Calculated properties

Within r²SCAN, Al2AuNb (P4/mmm, tetragonal) is found to have an atomic volume of 16 Å3/atom. Within r²SCAN, RuWTa2 (Fm-3m, cubic) is found to have an atomic volume of 16 Å3/atom. Mn2ThGe2 (I4/mmm, tetragonal) was studied in r²SCAN, where its atomic volume equals 19 Å3/atom. CdAs2 (I4122, tetragonal) was studied in r2SCAN+rVV10, where its atomic volume equals 25 Å3/atom. Within r²SCAN, Al2FeMn (P4/mmm, tetragonal) is found to have an atomic volume of 13 Å3/atom. RhLiO2 (Fd-3m, cubic) was studied in HSE06, where its atomic volume equals 9 Å3/atom. Within r²SCAN, Ti2CaO4 (Cmcm, orthorhombic) is found to have an atomic volume of 11 Å3/atom. Experiment gives it a volume of 10.87 Å³/atom (diffraction). Within r²SCAN, In2Ba (Imma, orthorhombic) is found to have an atomic volume of 33 Å3/atom.